Compound; Symmetry; Case; expt.; Method; Remark; Result
trigonal Mg₄As₂O₉; P-3, No. 147; at 2 GPa; -; HSE03; -; calculated VBM–CBM gap 2.81 eV
LiCaLaHf3O9; P3m1; -; -; DFT (PBE); -; "lattice parameter a 5.776 Å; cell parameter along the c axis 7.284 Å; D_calc 6.828 g/cc; average nearest-neighbor distance ⟨dNN⟩ 2.078 Å"
orthorhombic Li₅PS₄Cl₂; Amm2, No. 38; -; -; rev-vdW-DF2; -; volume 18.5 Å³/atom
orthorhombic YSbSe₃; Immm, No. 71; on the lattice of BiSbSe3; -; DFT (PBE); doubtful; density of states within about 0.2 eV of the Fermi energy 0.303 states/eV per atom
ScBi2FeO6; R3; -; -; DFT (PBE); -; volume 13.7 Å³/atom
trigonal SiO₂; P3₁21, No. 152; +3.6% biaxial strain in the (0001) plane, other dimensions held; -; rigid-ion Morse (force field); -; "E_strain 8.922 meV per atom; mean in-plane normal stress in the tension-positive convention 2.897 GPa"
trigonal titanium tantalum niobium carbide (TiTaNbC₃); P-3m1, No. 164; P-3m1 order with 0% unlike pairs; -; SevenNet-0 (machine-learned potential); -; E_form -0.72 eV per atom
orthorhombic barium cobalt oxide (Ba₄Co₂O₇); Cmce, No. 64; -; -; DFT (r2SCAN); -; calculated lowest unoccupied minus highest occupied band energy on the Brillouin-zone sampling grid (can exceed the band gap, 0 if smaller than 0.1 eV) 1.03 eV
rhombohedral tantalum niobium carbide (TaNbC₂); R-3m, No. 166; -; -; DFT-LDA; -; "lattice parameter a 3.130 Å; cell parameter along the c axis 15.35 Å; D_calc 11.40 g/cc; average nearest-neighbor distance ⟨dNN⟩ 2.209 Å; d_min(Ta–first shell) 2.205 Å; longest Ta bond length in the first coordination shell 2.205 Å"
tetragonal intermetallic IrMo₂Al; P4/mmm, No. 123; -; -; DFT (PBEsol); -; volume 14.7 Å³/atom
rhombohedral bismuth manganese aluminum oxide (BiMnAl₂O₆); R3, No. 146; -; -; PBE+U; -; E_form -2.50 eV per atom
Cu2Sb; P4/nmm; -0.75% biaxial strain in the (001) plane; unstrained Cu2Sb (P4/nmm): volume = 16.28 Å³/atom (diffraction); DFT (PBE); -; volume 16.5 Å³/atom
monoclinic ZrPt₃Si₃Ge; Pm, No. 6; +2% biaxial strain in the (001) plane, other dimensions held; -; DFT (PBEsol); -; "average nearest-neighbor distance ⟨dNN⟩ 2.506 Å; d_min(Zr–first shell) 2.680 Å; longest Zr bond length in the first coordination shell 3.424 Å"
tetragonal ZrO₂; -; -2% biaxial strain in the (001) plane; -; DFT (PBE); -; "E_strain 16.22 meV per atom; mean in-plane normal stress in the tension-positive convention -11.16 GPa"
CdZnSeTe; P3m1; -; -; RPBE; without LO-TO splitting; highest-frequency Γ mode without LO–TO splitting 164 1/cm
tetragonal barium hafnium zirconium oxide (Ba₂HfZrO₆); P4/mmm, No. 123; -; -; DFT (PBE); -; "lattice parameter a 5.966 Å; cell parameter along the c axis 4.218 Å; D_calc 7.082 g/cc; average nearest-neighbor distance ⟨dNN⟩ 2.278 Å"
rhombohedral bismuth telluride (Bi₈Te₉); R-3m, No. 166; -; a = 4.41, c = 103 Å; PBE+D3(BJ); -; "lattice parameter a 4.412 Å; cell parameter along the c axis 102.0 Å; D_calc 8.170 g/cc; average nearest-neighbor distance ⟨dNN⟩ 3.102 Å"
SnSiO4; I-4; -; -; DFT (PBEsol); doubtful; reciprocal of the direction-averaged inverse hole effective mass 4.485 mₑ
cubic intermetallic Mg₂PtGa; F-43m, No. 216; -; -; SevenNet-0 (machine-learned potential); -; lowest zone-center optical phonon frequency (negative if imaginary) 78.91 1/cm
monoclinic NaLiTaNbO₆; C2, No. 5; +2% biaxial strain in the (100) plane, other dimensions held; -; DFT (PBE); -; "average nearest-neighbor distance ⟨dNN⟩ 2.010 Å; d_min(Na–first shell) 2.381 Å; longest Na bond length in the first coordination shell 2.501 Å"
trigonal lanthanum yttrium oxide (LaYO₃); P-3m1, No. 164; -; -; DFT-LDA; -; reciprocal of the direction-averaged inverse hole effective mass 7.561 mₑ
orthorhombic intermetallic Fe₄Ni; Fmmm, No. 69; +1% biaxial strain in the (001) plane; -; EAM (force field); -; volume 11.6 Å³/atom
VN; P63mc; -; -; DFT (PBEsol); without LO-TO splitting; highest-frequency Γ mode without LO–TO splitting 663 1/cm
Ta3Nb3Sn2; Pmm2; +2% uniaxial strain along [100]; -; PET-OMat-S (machine-learned potential); -; volume 19.0 Å³/atom
trigonal ZnSiN₂; P3m1, No. 156; -; -; AM05; -; "elastic stiffness c13 81.95 GPa; elastic stiffness c33 378.4 GPa; elastic stiffness c44 73.87 GPa"
cubic titanium arsenide (TiAs); F-43m, No. 216; -; -; PET-OMat-S (machine-learned potential); -; energy per atom referenced to the P63/mmc structure 646.0 meV per atom
tetragonal barium scandium tantalum oxide (Ba₂ScTaO₆); P4/mmm, No. 123; -1.2% biaxial strain in the (001) plane; -; DFT (PBE); -; strain component in the direction normal to (001) 0.798 %
rock-salt VC; Fm-3m; +1% biaxial strain in the (001) plane; -; DFT (r2SCAN); without LO-TO splitting; highest-frequency Γ mode without LO–TO splitting 547 1/cm
tetragonal YCd₄SbO₄; P4/mmm, No. 123; -; -; DFT (r2SCAN); -; volume 17.9 Å³/atom
beta-NaFeO2-type MgSiN₂; -; -1% biaxial strain in the (100) plane; -; DFT (PBEsol); -; electron effective mass 0.36 mₑ
demicheleite-(I) (BiSI); -; -; -; r²SCAN+rVV10; doubtful; reciprocal of the direction-averaged inverse hole effective mass 0.980 mₑ
trigonal copper zinc tin oxide (Cu₂ZnSnO₄); P-3m1, No. 164; -; -; DFT-LDA; -; density of states within about 0.2 eV of the Fermi energy 0.563 states/eV per atom